## Ti₂MnAg (#123)
r²SCAN results
bulk modulus: 140 GPa

## BaAgFeF₇ (#9)
r²SCAN+U results
bulk modulus: 45 GPa

## Sc4NiRh2Ag (R-3m)
r²SCAN results
bulk modulus: 123 GPa

## Y₂CdGe₂ (#127)
r²SCAN results
bulk modulus: 80 GPa

## Ca₂Ni₃O₈ (#12)
r²SCAN+U results
bulk modulus: 147 GPa

## N2O3 (P212121)
r²SCAN+rVV10 results
bulk modulus: 10 GPa

## Mn₂IrSi (#119)
r²SCAN results
bulk modulus: 165 GPa

## Ca₃Rh (#176)
r²SCAN results
bulk modulus: 27 GPa

## Mn₃Co₂RhAs₃ (#38)
r²SCAN results
bulk modulus: 116 GPa

## CoNb3Se8 (Pmm2)
r²SCAN+rVV10 results
bulk modulus: 46 GPa

## Zr₆CP₂ (#12)
r²SCAN results
bulk modulus: 141 GPa

## Ta₃Nb₂W₃ (#71)
r²SCAN results
bulk modulus: 232 GPa

## Cu₅AgZn₂ (#38)
r²SCAN results
bulk modulus: 139 GPa

## CsVF₄ (#13)
r²SCAN+U results
bulk modulus: 40 GPa

## CuAgAuZn (#119)
r²SCAN results
bulk modulus: 132 GPa

## EuCoGe3 (I4mm)
r²SCAN results
bulk modulus: 95 GPa
observed: bulk modulus = 75.6 GPa (BaNiSn3-type tetragonal, 300 K, synchrotron powder XRD)